Calculated properties

* tetragonal Na4HgBr4 (No. 87): r²SCAN+rVV10 atomic volume 30.0 Å³/atom
* TcO3 (Pm-3m): r2SCAN meta-GGA atomic volume 13.0 Å³/atom
* ScHf2TiP4 (P2/m): r2SCAN meta-GGA atomic volume 17.5 Å³/atom
* monoclinic Ba2BiV3O11 (No. 14): r2SCAN meta-GGA atomic volume 15.5 Å³/atom [measured: volume = 15.39 Å³/atom (diffraction)]
* hexagonal SrPd6Ga4 (No. 187): r2SCAN meta-GGA atomic volume 16.7 Å³/atom
* TlTiWO5F (Ima2): r2SCAN meta-GGA atomic volume 15.1 Å³/atom
* monoclinic SrPoO3 (No. 14): r2SCAN meta-GGA atomic volume 17.4 Å³/atom
* Y2PdGa12 (P4/nbm): r2SCAN meta-GGA atomic volume 18.5 Å³/atom
* PbPdH2F8 (C2/m): r²SCAN+rVV10 atomic volume 12.5 Å³/atom
* tetragonal TbPd2Ge2 (No. 139): r2SCAN meta-GGA atomic volume 18.2 Å³/atom
* rhombohedral CoTi3Te6 (No. 148): r2SCAN meta-GGA atomic volume 24.8 Å³/atom
* rhombohedral Y2Ni15Ir2 (No. 166): r2SCAN meta-GGA atomic volume 12.7 Å³/atom